First-principles data

| Formula | Space group | Method | Result | experiment |
|---|---|---|---|---|
| triclinic Ce6Si4S17 | P-1 | DFT-HSE06 | computed minimum direct band gap 3.61 eV | band gap 2.56 eV (triclinic) |
| Ba12P5N2 | C2/m | r2SCAN+rVV10 | bandgap pressure coefficient αP -11.6 meV/GPa; computed change in band gap per unit volumetric strain 0.36 eV; computed derivative of the smallest direct gap with respect to ln V 0.90 eV; normalized volume derivative of the magnetic moment, (V/M)(dM/dV) 0.09; inverse volume compressibility 31.2 GPa | - |
| RbZnInO3 | P21/m | DFT-r2SCAN | V/N 16.5 Å3/atom | - |
| hexagonal Li3Ta7O19 | P6_3/m | DFT-r2SCAN | Bader volume averaged over Li sites 4.0 Å³; Bader volume averaged over Ta sites 8.8 Å³; Bader volume averaged over O sites 13.8 Å³ | - |
| hexagonal PtAg | P-6m2 | DFT-r2SCAN | D(EF) 0.39 per eV per atom | - |
| tetragonal Cr2MnCo | P4mm | DFT-r2SCAN | reflectance dip wavelength 540 nm; reflectivity at the dip 53 % | - |
| orthorhombic Hf8Co3Cu | C222 | DFT-r2SCAN | Hf 5d partial density of states at the Fermi level per eV per Hf atom 0.78; Co 3d partial density of states at the Fermi level per eV per Co atom 0.60; Cu 3d partial density of states at the Fermi level per eV per Cu atom 0.13 | - |
| tetragonal Li2Mg3Ir2Al | P-4m2 | DFT-r2SCAN | unscreened free-electron (Drude) plasma energy 5.67 eV; lowest principal unscreened plasma frequency 5.24 eV; lowest plasmon frequency 6.05 eV; −ε1/ε2 at 633 nm 0.70; solar absorptance at zero transmittance 31 %; luminous transmittance T_lum for a 10 nm thin film 30 % | - |
| CuNiCr4Se8 | F-43m | DFT-r2SCAN | Drude plasma energy ħΩ_p 1.38 eV; rms electron group velocity at EF 1.80 ×10⁵ m/s; resistivity–mean free path product (ρλ) 66.0 ×10⁻¹⁶ Ω m²; current spin polarization -59 % | - |
| tetragonal NbN (niobium(III) nitride) | I4_1md | DFT-r2SCAN | V/N 10.9 Å3/atom | NbN (Fm-3m): volume 10.52 Å³/atom (diffraction) |
| Ca2PdAu | P21/m | DFT-r2SCAN | Re(ε) at 633 nm -5.0; imaginary relative permittivity (2nk) at 633 nm 17 | - |
| tetragonal Hf2N (dihafnium nitride) | I4_1/amd | DFT-r2SCAN | Re(ε) at 633 nm -1.9; imaginary relative permittivity (2nk) at 633 nm 19 | - |